Computed values

With r2SCAN meta-GGA, we obtain for Bi substituting for Te in Pb4S2SeTe [P-1] (1 in 4) a ΔE_sub of 1.9 eV.
Calculations on the point defect Pt(Ge) in α-quartz GeO2 (1 out of 9) with WC yield a calculated energy separation between the highest filled and lowest empty states of 0.509 eV.
With r2SCAN meta-GGA, we obtain for La5SnTe4 [I4/m] a lattice parameter a of 10.32 Å, a unit-cell parameter c of 6.512 Å, a ρ of 6.333 g/cm^3, a mean nearest-neighbor separation of 3.228 Å and a minimum nearest-neighbour distance of 3.199 Å.
With r2SCAN meta-GGA, we obtain for Zr5FePt2 (100) [Pbam] (10.7 Å thick film) a surface energy of 1.5 J/m².
With DFT (PBEsol), we obtain for YPt2Cu2 [I4/mmm] a D(E) averaged from about 0.4 eV below to about 0.4 eV above E_F of 0.352 states/eV per atom.
With HSE06 hybrid DFT, we obtain for the point defect Vac(Al)× (site 2 of 4) in Ca3LaAl8 [R3m] (relative to the pure elements, supercell of 48 atoms) (remark: doubtful: it includes the strain energy of another functional's geometry) a ΔE_f of 1.4 eV.
With SevenNet-0 (machine-learned potential), we obtain for the point defect Ni(Fe) in Fe2B [I4/mcm] (1 out of 16) a ΔE_sub of 0.4 eV.
With HSE06 hybrid DFT, we obtain for a (100)-oriented slab of NiAu5 (film thickness ca. 13 Å, Miller indices {100} in the underlying tetragonal lattice, Cu substitution at the outermost Au positions) a D(E) averaged from about 0.2 eV below to about 0.2 eV above E_F of 0.320 states/eV per atom.
With DFT-LDA, we obtain for In4AlSb5 [I-4m2] an E_form of -0.1 eV/atom.
Calculations on the point defect P(O) (site 2 of 3) in CaMg3C4O12 [R32] (1 out of 24) with HSE06 hybrid DFT yield a calculated max. energy gap near E_F of 2.674 eV, a calculated energy separation between the highest filled and lowest empty states of 2.674 eV, a net spin magnetization integrated over the cell of 1 Bohr magnetons and a maximum atom-resolved spin moment of 0.237 Bohr magnetons.
Calculations on K4Li3AgSe4 [I-42m] with PET-MAD-S 1.6 (machine-learned potential) yield a compression modulus of 26 GPa.
Calculations on Sr4HgPb2 [R-3m] with PET-MAD-S 1.6 (machine-learned potential) yield a compression modulus of 27 GPa.
Calculations on LiBa2AlS4 (001) [P2_1/m] (15.6 Å thick film) with r2SCAN+D4 yield a surface energy of 0.6 J/m².
Calculations on Co2AgAl (11-20) [P-6m2] (5.3 Å thick film) with DFT (PBEsol) yield a D(E) averaged from about 0.2 eV below to about 0.2 eV above E_F of 1.105 states/eV per atom, a spin polarization around the Fermi energy of -60.06 % and a maximum atom-resolved spin moment of 1.479 Bohr magnetons.
Calculations on SrCo3Ge2 [P6/mmm] with rev-vdW-DF2 yield a D(E) averaged from about 0.4 eV below to about 0.4 eV above E_F of 0.918 states/eV per atom.
Calculations on RbScGaF7 [Amm2] with r2SCAN meta-GGA yield a compression modulus of 93 GPa.
Calculations on stannite CuMn2InSe4 with HSE06 hybrid DFT yield a calculated max. energy gap near E_F of 1.897 eV, a calculated energy separation between the highest filled and lowest empty states of 1.897 eV and a maximum atom-resolved spin moment of 4.511 Bohr magnetons.
Calculations on C40 NbSi2 (11-20) [P6_422] (6.4 Å thick film) with DFT (PBEsol) yield an electron work function of 4.3 eV. Experimentally, NbSi2 (P6222) has a work function of 4.18 eV (298 K).
Calculations on PuS [Fm-3m] with rVV10 yield an atomic volume of 23 Å³/atom. Experimentally, it has a volume of 21.14 Å³/atom (diffraction).
With SG4, we obtain for a neutral Al interstitial in NbPd5Al [P4/mmm] (28-atom cell, from the pure elements) (remark: doubtful: it includes the strain energy of another functional's geometry) a ΔE_f of -0.8 eV.
With HSE06 hybrid DFT, we obtain for Rb2TlBr3 (010) [Immm] (10.1 Å thick film) a calculated direct gap E_g,dir of 4.793 eV.
Calculations on the point defect Cu(Mn) (site 2 of 3) in TaMn5Al4 [P4/mmm] (1 out of 20) with DFT (PBEsol) yield a D(E) averaged from about 0.4 eV below to about 0.4 eV above E_F of 0.848 states/eV per atom, a spin polarization around the Fermi energy of -59.40 %, a net spin magnetization integrated over the cell of 27.08 Bohr magnetons and a maximum atom-resolved spin moment of 2.221 Bohr magnetons.
With DFT-LDA, we obtain for ZrNi2In5 (100) [I4/mmm] (6.5 Å thick film) (remark: doubtful: it includes the strain energy of another functional's geometry) a surface energy of 1.4 J/m².
With DFT-LDA, we obtain for Zr2ScIr6Co3 [C2/m] (remark: doubtful: it includes the strain energy of another functional's geometry) an E_mix (ref. ZrIr2Co and ScIr2Co, both P4/mmm) of 40.95 meV atom⁻¹.